Computed values

When monoclinic AuSe in C2/m is calculated with r2SCAN-L, the cell length a is 8.926 angstrom, the b lattice parameter is 3.717 angstrom, the lattice constant c is 6.384 angstrom and the unit-cell angle β is 104.67 deg. In the lab, it shows a = 8.363 Å (powder X-ray diffraction, on the paper's own axes). When monoclinic Ba2RbP5O15 in Pc (based on the r2SCAN crystal structure) is calculated with G0W0@r2SCAN, plus r2SCAN's shift by spin-orbit coupling, the theoretical band gap is 8.80 eV.